cubic Mn2FeGa by GGA-PBEsol (remark: doubtful) => length of lattice vector a 5.673 angstrom, calculated density 8.566 g/cm3, average nearest-neighbour interatomic distance 2.456 angstrom
Ge3Sc2Se3Te3 (R3m), ε_biax = +3.6% in the (0001) plane by rev-vdW-DF2 => volume per atom 27 Å^3/atom
Na3GaI4 (I4/mmm), -1.5% [110] uniaxial strain by HSE => volume per atom 35 Å^3/atom
BaVO3 (Pm-3m) by GGA-PBEsol => length of lattice vector a 3.898 angstrom, calculated density 6.623 g/cm3, average nearest-neighbour interatomic distance 2.111 angstrom, minimum first-shell coordination distance d_min of Ba 2.756 angstrom, longest Ba bond length in the first coordination shell 2.756 angstrom [experimental value: a = 3.943 Å (295 K, Rietveld analysis of diffraction data)]
Mg2La2Sb2N (I4/mmm) by DFT-LDA => calculated E_gap 0.0 eV
CuHgScTe3 (Cm) by r²SCAN => average nearest-neighbor distance at the 4-coordinate Sc site 2.803 angstrom
Hf5CrCo4 (P4/mmm) by r²SCAN => volume per atom 16 Å^3/atom
BiRuO3 (Pm-3m) by BEEF-vdW => reflectance at 589 nm 46.22 %, real part of the complex refractive index at 589 nm 1.862, k (589 nm) 2.379, real part of the complex refractive index at 193 nm 1.685, k (193 nm) 2.108
C18H10Te4 (P-1), at 4.5 GPa by r2SCAN+D4 => volume per atom 11 Å^3/atom
Cu6SnO8 (Fm-3m) by LDA (VWN) => N(E) within ~0.4 eV of E_F 0.445 states/eV per atom
CaFe2B2 (I4/mmm) by r²SCAN => net spin moment 0.0 μB per atom
plutonium diselenide (P4/nmm), ε_biax = +1.5% in the (001) plane, all other strains zero by GGA-PBEsol => N(E) within ~0.2 eV of E_F 2.170 states/eV per atom, spin polarization near E_F 92.91 %, largest on-site spin moment 4.797 Bohr magnetons, E_strain 6.370 meV per atom, avg. in-plane stress (+ = tension) 2.931 GPa
Si3GeSn2 (P3m1) by r²SCAN => heat of formation 0.2 eV per atom
HfSn2S2Se4 (Cm), +0.8% [010] uniaxial strain by HSE06+D3 => length of lattice vector a 14.31 angstrom, unit-cell edge length b 3.764 angstrom, cell parameter along the c axis 8.937 angstrom, calculated density 5.721 g/cm3, average nearest-neighbour interatomic distance 2.622 angstrom, minimum first-shell coordination distance d_min of Sn 2.583 angstrom
β-tridymite SiO2 (P63/mmc), +2.25% shear strain between [11-20] and [0001] by r²SCAN => electron band mass 0.60 mₑ [experimental value: SiO2 (amorphous): electron mass 0.5 m_e (film, tunnelling effective mass, thermally grown thin oxide, Fowler-Nordheim tunnelling)]
L10 VIr (P4/mmm) by MS2 => N(E) within ~0.2 eV of E_F 1.036 states/eV per atom, Fermi-surface average of v_F 4.580 10⁵ m/s